Calculated properties

With DFT-HSE06, we obtain for BaScP (P4/nmm, no. 129) a density of states within about 0.4 eV of the Fermi energy of 0.594 states/eV per atom.
Calculations on Hf substituting for Sb in tetradymite-type Sb2SeTe2 (R-3m) (1 in 14) with vdW-DF2 yield a computed largest gap near E_F of 0.371 eV and a computed highest occupied to lowest unoccupied eigenvalue gap of 0.000 eV. As measured, undoped Sb2SeTe2 (R-3m) has a band gap of 0.34 eV (296 K, optical transmission).
With DFT-PBEsol, we obtain for the (010) Ru3CuAl6 surface (Amm2, no. 38) (4.3 Å film) (remark: doubtful) a density of states within about 0.2 eV of the Fermi energy of 0.563 states/eV per atom.
Calculations on a neutral Si vacancy (site 1 of 3) in La2Pt3GaSi4 (P-4m2) (30-atom cell) with DFT-HSE06 yield a density of states within about 0.4 eV of the Fermi energy of 0.308 states/eV per atom.
Calculations on a phosphorus atom occupying a germanium lattice site (site 1 of 4) in ordered Ge0.875Si0.125 (P-4m2, no. 115) (1 in 28) with DFT-r2SCAN yield an a-axis length of 4.006 Å, a lattice constant c of 11.15 Å, an average bond length at the dopant site (4 nearest neighbors) of 2.383 Å and a lattice volume change on a per-atom basis of -0.217 %.
With DFT-PBEsol, we obtain for Ga substituting for Ge in Sr2GeAsSb (P-1) (1 in 6) an a-axis length of 4.496 Å, a b of 7.285 Å, a lattice constant c of 9.716 Å, an average nearest-neighbor distance at the doped site of 2.345 Å and a lattice volume change on a per-atom basis of -0.012 %.
With PBEsol+DMFT, we obtain for CoCuO3 (R-3, no. 148) a largest screened d-shell local moment in the paramagnetic phase of 0.563 μB, a maximum equal-time d-shell moment of 1.462 μB and a quasiparticle mass enhancement factor m*/m_b of 2.222.
Calculations on Co2PdNi2 (I4/mmm) with DFT-PBEsol yield a stiffness matrix element C13 of 177.4 GPa, a stiffness matrix element C33 of 304.0 GPa, a stiffness matrix element C44 of 145.0 GPa, a max. atomic spin moment m_s of 1.787 μB, a VRH Poisson's ratio of 0.292 and a polycrystalline longitudinal elastic wave velocity v_l of 6.064 km/s.